rhombohedral GaGeInO$_4$ in #160 was studied in DFT-r2SCAN, where its formation enthalpy equals -1.54 eV/atom.
Within PET-OMAD-S+D3(BJ) (machine-learned potential), rhombohedral BiNaSSe in #160 is found to have a formation enthalpy of -0.82 eV/atom.
trigonal Al$_6$Cu$_2$Ru in #164 was studied in PET-OMat-S (machine-learned potential), where its formation enthalpy equals -0.23 eV/atom.
Y2ZnP2Br2 in R3m was studied in PET-OMat-S (machine-learned potential), where its formation enthalpy equals -1.19 eV/atom.
GeSi3O8 in C2 was studied in DFT-PBEsol, where its formation enthalpy equals -2.58 eV/atom.
Within DFT-PBEsol, tetragonal VZrCa$_2$O$_6$ in #123 is found to have a formation enthalpy of -2.93 eV/atom.
trigonal Mo$_2$WTaN$_4$ in #156 was studied in DFT-PBE (remark: doubtful: it includes the strain energy of another functional's geometry), where its formation enthalpy equals -0.47 eV/atom.
Within PET-OMat-S (machine-learned potential), Ti3Mo3Co7 in R3m is found to have a formation enthalpy of -0.18 eV/atom.
In the lab, NbKO3 (orthorhombic perovskite, Amm2) shows a formation enthalpy of -1336 kJ/mol (powder, 298 K, oxide melt solution calorimetry with thermochemical cycle). Within MACE-MPA-0+D3(BJ) (machine-learned potential), rhombohedral NbKO$_3$ is found to have a formation enthalpy of -2.66 eV/atom.
Within rev-vdW-DF2, trigonal Sn$_3$ZrSe$_5$Te$_3$ in #156 is found to have a formation enthalpy of -0.48 eV/atom.
rhombohedral Cd$_5$LiO$_3$F$_5$ in #160 was studied in SevenNet-l3i5+D3(BJ) (machine-learned potential), where its formation enthalpy equals -1.77 eV/atom.
SnSiTe in P4/nmm was studied in r²SCAN+rVV10, where its formation enthalpy equals 0.21 eV/atom.
Within DFT-PBEsol, rhombohedral ordered Ta$_{0.6}$Nb$_{0.4}$C in #166 is found to have a formation enthalpy of -0.66 eV/atom.
Within MACE-MPA-0 (machine-learned potential), tetragonal ordered Ba$_{0.5}$Sr$_{0.5}$Zr$_{0.5}$Ti$_{0.5}$O$_3$ in #84 is found to have a formation enthalpy of -3.31 eV/atom.
Within MACE-MPA-0 (machine-learned potential), cubic Ti$_2$SrSnO$_6$ in #225 is found to have a formation enthalpy of -2.83 eV/atom.
rhombohedral Ag$_3$Au in #166 was studied in SCAN (remark: doubtful: it includes the strain energy of another functional's geometry), where its formation enthalpy equals -0.02 eV/atom.
Within PBE+D3, orthorhombic SnCN$_2$H$_5$Cl$_3$ in #38 is found to have a formation enthalpy of -0.61 eV/atom.
orthorhombic Ni$_4$PtFeMn$_2$ in #25 was studied in DFT-PBE (remark: doubtful: it includes the strain energy of another functional's geometry), where its formation enthalpy equals -0.10 eV/atom.
MgHgTe2 in R3m was studied in DFT-r2SCAN, where its formation enthalpy equals -0.62 eV/atom.
LiBr2F in P4/mmm was studied in WC, where its formation enthalpy equals -1.26 eV/atom.
Within PET-MAD-S 1.6 (machine-learned potential), Cs4TiSnCl12 in P4/mmm is found to have a formation enthalpy of -1.99 eV/atom.
Within PBE+D3(BJ), monoclinic CuSbCl$_4$ in #12 is found to have a formation enthalpy of -0.69 eV/atom.
tetragonal NiCoSi$_2$ in #123 was studied in DFT-r2SCAN (remark: doubtful: it includes the strain energy of another functional's geometry), where its formation enthalpy equals -0.28 eV/atom.
Within DFT (LDA), monoclinic TaLaBa$_2$O$_6$ in #12 (remark: doubtful: it includes the strain energy of another functional's geometry) is found to have a formation enthalpy of -3.46 eV/atom.